Computed values

Task: estimate the r2SCAN result for V3Co2 (space group P4/mmm).
Answer: D(E) averaged from about 0.2 eV below to about 0.2 eV above E_F 0.718 states/eV per atom, degree of spin polarisation around E_F 48.93 % and largest atomic spin magnetic moment 1.467 μB

Task: estimate the SevenNet-l3i5 (machine-learned potential) result for Ru2Ir9Co (space group P4/mmm) (+1% (100) biaxial strain).
Answer: elastic strain energy 2.974 meV atom⁻¹ and ⟨σ_∥⟩ (tension positive) 3.242 GPa

Q: What does r2SCAN give for Ga2AlN2P (space group Imm2) (+1% (010) biaxial strain)?
A: The distance from gallium to the furthest atom in its first coordination sphere is 2.043 Å and the strain along the (010) plane normal is -0.517 %.

Task: estimate the r2SCAN result for ordered Si0.2Ge0.8 (space group R-3m) (+1% (11-20) biaxial strain).
Answer: elastic strain energy 2.082 meV atom⁻¹ and ⟨σ_∥⟩ (tension positive) 1.693 GPa

Task: estimate the r2SCAN result for CuInSn2O6 (space group R3).
Answer: enthalpy of formation -1.58 eV atom⁻¹

Task: estimate the HSE06 result for ordered AlSb0.5P0.5 (space group I-42d).
Answer: average volume per atom 25.8 Å³/atom

Q: What does MACE-MPA-0 (machine-learned potential) give for ScAuAg (space group I4mm)?
A: The enthalpy of formation is -0.59 eV atom⁻¹.

Q: What does HLE17 give for CaMgPH (space group R-3m) (-1% biaxial strain in the (0001) plane)?
A: The hole conductivity effective mass (directional harmonic mean) is 0.552 m₀.

Q: What does SCAN give for A15 V3Au (space group Pm-3n) (uniaxially strained by -1% along [001])?
A: The D(E) averaged from about 0.2 eV below to about 0.2 eV above E_F is 1.536 states/eV per atom.

Q: What does LDA give for LaAgSb (space group P6_3/mmc)?
A: The calculated energy band gap is 0.00 eV.

Task: estimate the r2SCAN result for ordered PbSnAs0.5Sb1.5 (space group C2/m).
Answer: D(E) averaged from about 0.2 eV below to about 0.2 eV above E_F 0.546 states/eV per atom

Task: estimate the PET-OMat-S (machine-learned potential) result for Sr2Rh2Ru (space group Immm).
Answer: average volume per atom 22.8 Å³/atom

Q: What does PBEsol give for silver aluminium telluride (space group Pmn2_1) (remark: doubtful: it relaxed to a cell whose proportions differ from the given one's by over 8%)?
A: The average volume per atom is 30.2 Å³/atom.
Experimentally, AgAlTe2 (I-42d) has a volume of 29.31 Å³/atom (diffraction).

Task: estimate the rev-vdW-DF2 result for NbSnS2Se2 (space group R3m) (at 3 GPa).
Answer: average volume per atom 20.7 Å³/atom

Q: What does rev-vdW-DF2 give for Sr2TeI2 (space group P-3m1)?
A: The bulk modulus B_0 is 17 GPa.

Q: What does r2SCAN give for Rb2BaSiSe4 (space group I-42m)?
A: The effective mass of electrons is 0.33 m₀.

Q: What does GFN1-xTB (tight binding) give for ordered In0.375Ga0.5Al0.125P (space group Pm) ([100], [010] shear strain component = +4.5%)?
A: The elastic strain energy is 3.504 meV atom⁻¹ and the stress in shear is 1.070 GPa.

Task: estimate the r2SCAN+D3(BJ) result for HfZr2S2Te3Se (space group P1) (44% unlike-species pairs, Cm ordering).
Answer: lattice constant a 3.815 Å, b 7.482 Å, cell parameter along the c axis 9.559 Å, ρ 5.895 g/cm^3 and average nearest-neighbor distance ⟨d_NN⟩ 2.676 Å

Task: estimate the revTPSS result for HgO (space group R3m) (remark: doubtful: it relaxed to a cell whose proportions differ from the given one's by over 8%).
Answer: average volume per atom 17.0 Å³/atom
As measured, HgO (Imm2) has a volume of 16.13 Å³/atom (diffraction).

Q: What does MACE-MPA-0 (machine-learned potential) give for NiNb4 (space group C2/m)?
A: The enthalpy of formation is 0.02 eV atom⁻¹.

Task: estimate the PBEsol result for Ca2CuAgMnO2S2 (space group I-4m2).
Answer: average volume per atom 14.8 Å³/atom

Task: estimate the HSE12s result for Zr2WTi2C5 (space group R-3m).
Answer: average volume per atom 11.1 Å³/atom

Q: What does rVV10 give for CS14 (space group R-3m) (at 6 GPa)?
A: The hole conductivity effective mass (directional harmonic mean) is 1.480 m₀.

Task: estimate the r2SCAN result for ZnInPSe (space group R3m).
Answer: elastic stiffness coefficient c13 37.08 GPa, elastic stiffness coefficient c33 123.7 GPa, elastic stiffness coefficient c44 26.54 GPa, VRH Poisson's ratio 0.295, polycrystalline longitudinal elastic wave velocity v_l 4.655 km/s and polycrystalline transverse sound velocity 2.509 km/s